Calculated properties

## CaH4ZnO4, sheet, -1% biaxial strain in its plane
GGA-PBE results
electron affinity: 1.50 eV

## LiAg2Al [P4/mmm, #123], P4/mmm order with 33% unlike pairs
r²SCAN results
remark: doubtful
density of states within about 0.4 eV of the Fermi level: 0.273 states/eV per atom
energy relative to the Fm-3m order: 85.47 meV/atom

## GaAl2As3 [P3m1, #156]
MS2 results
theoretical smallest direct gap: 1.568 eV

## PbSiGe2 [P-4m2, #115]
PET-OMat-S (machine-learned potential) results
remark: without LO-TO splitting
top optical phonon: 332 cm⁻¹

## LiInSn2O6 [Pmm2, #25]
GGA-PBE results
remark: doubtful: it includes the strain energy of another functional's geometry
energy of formation: -1.35 eV per atom

## CaZn2Sb2 [P-3m1]
r²SCAN results
lattice constant a: 4.444 Å
lattice constant c: 7.469 Å
density: 5.386 g/cm³
mean distance to the nearest neighbour: 2.794 Å
shortest distance from Sb to its first shell of neighbours: 2.689 Å
longest distance from Sb to its first shell of neighbours: 2.794 Å
observed: a = 4.434, c = 7.449 Å (trigonal CaAl2Si2 type, 173 K, single crystal x-ray diffraction)

## MgCuO2 [P-6m2, #187], +2% biaxial strain in the (0001) plane, other dimensions held
PBEsol+U results
density of states within about 0.2 eV of the Fermi level: 0.331 states/eV per atom
mean Fermi velocity: 3.399 10⁵ m/s
mean in-plane stress, positive in tension: 5.253 GPa

## NaSrMnF6 [C2/c, #15]
PBE+U results
energy of formation: -3.34 eV per atom

## Ga8As7P [P3m1], -2.4% biaxial strain in the (0001) plane
HSE06@PBE results
theoretical smallest direct gap: 1.513 eV

## Ti4C3N [R-3m, #166], -0.75% biaxial strain in the (0001) plane
rSCAN results
density of states within about 0.2 eV of the Fermi level: 0.201 states/eV per atom

## ordered Hf0.25Ti0.75O2 [Cm, #8], -1.5% biaxial strain in the (100) plane
GGA-PBE results
lattice constant a: 12.66 Å
lattice constant b: 3.769 Å
lattice constant c: 6.618 Å
density: 4.924 g/cm³
mean distance to the nearest neighbour: 1.874 Å
shortest distance from Hf to its first shell of neighbours: 1.941 Å

## Hf2ZrTiO8 [Amm2, #38]
GGA-PBEsol results
theoretical smallest direct gap: 2.886 eV

## titanium monosilicide (TiSi) [Cmmm, #65], +2% biaxial strain in the (001) plane
GGA-PBE results
density of states within about 0.2 eV of the Fermi level: 0.604 states/eV per atom
energy relative to the unstrained cell: 6.732 meV/atom
mean in-plane stress, positive in tension: 3.746 GPa

## strontium sulfide (SrS) [Fm-3m, #225], on the lattice of SrSe
GGA-PBEsol results
theoretical band gap: 2.51 eV
observed: unstrained SrS (Fm-3m): band gap 4.1 eV

## α-quartz GeO2 [P3221]
GGA-PBE results
volume: 14.0 Å³ per atom
observed: volume 13.54 Å³/atom (298 K, diffraction)

## KBiO2 [R-3m, #166], at 15 GPa
PET-MAD-S 1.6 (machine-learned potential) results
remark: without LO-TO splitting
top optical phonon: 474 cm⁻¹